Simulation summary

crystal & symmetry & system & method & remark & computed bandgap [eV] & experiment \\
\hline
tetragonal ordered Hf$_{1.5}$Zr$_{1.5}$Ru$_2$Ir & P4/mmm, #123 & - & r²SCAN & - & 0.00 & - \\
tetragonal ordered In$_{0.5}$Ga$_{0.25}$Al$_{0.25}$S & I$\bar{4}$, #82 & - & HSE & - & 2.25 & - \\
γ-InSe & R3m & - & GW (G0W0@r2SCAN) & - & 1.42 & band gap 1.32 eV (rhombohedral, indirect) \\
trigonal ScAgSe$_2$ & P3m1, #156 & - & AM05 & - & 1.08 & - \\
monoclinic PdSeBr & C2/m, #12 & at the lattice parameters of PdSBr & rev-vdW-DF2 & - & 0.50 & - \\
chalcopyrite silver thiogallate & I$\bar{4}$2d, #122 & under biaxial strain of +1.6% in the (110) plane, other dimensions fixed & GGA-PBEsol & - & 0.85 & unstrained AgGaS2 (I-42d): band gap 2.73 eV \\
hcp Ru & P63/mmc & -1.5% uniaxial strain along [11-20] & LAK & - & 0.00 & unstrained Ru (hexagonal, P63/mmc): band gap 0 eV (a metal, no gap) \\
rhombohedral bismuth ferrite & - & - & HSE & doubtful: the k-points may have missed a band edge, or a crossing of bands & 3.52 & - \\
δ-Pd$_2$Al$_3$ & - & shear strain of +1.12% between the [0001] and [11$\bar{2}$0] directions & BLYP & - & 0.00 & - \\
trigonal Sn$_4$CGe$_3$ & P3m1, #156 & shear strain of +3.6% between the [0001] and [1$\bar{1}$00] directions & r²SCAN & - & 0.00 & - \\
orthorhombic MnOBr & Pmmn, #59 & - & r²SCAN & - & 0.00 & - \\
cubic perovskite potassium cadmium fluoride & - & - & LDA & - & 2.78 & - \\
tetragonal lithium tetrachlorogallate & I$\bar{4}$, #82 & under 1 GPa pressure & HSE & - & 6.30 & - \\
CoAl3 & P63/mmc & +2.25% uniaxial strain along [0001] & HSE12s & - & 0.00 & - \\
orthorhombic ordered SrSe$_{0.25}$Te$_{0.75}$ & Cmmm, #65 & ε = +2.4% along [100], all other strain components zero & GGA-PBEsol & - & 1.55 & - \\
orthorhombic silicon arsenide & Pnnm, #58 & under 8 GPa pressure & HSE & - & 0.00 & SiAs (C2/m) at ambient pressure: band gap 1.45 eV (powder, diffuse reflectance) \\